Simulation summary

| Compound | Space group | System | Method | Net magnetic moment [μB/atom] | observed |
|---|---|---|---|---|---|
| CoAg₂AuIn₂ | P3m1, no. 156 | lattice fixed to that of CoAg₂CuIn₂ | r2SCAN meta-GGA | 0.3 | - |
| Co₃AuAl₄ | P3m1, no. 156 | - | GGA-PBEsol | 0.5 | - |
| Pd3Co2In2 | C2/m | -1.5% biaxial strain in the (100) plane | GGA-PBEsol | 0.4 | - |
| Ni₂Fe | P2/m, no. 10 | applied [010]–[001] shear of +5.4% | WC | 1.3 | unstrained Ni2Fe (alloy, Fm-3m): saturation moment per atom = 1.444 μB (2 K, SQUID) |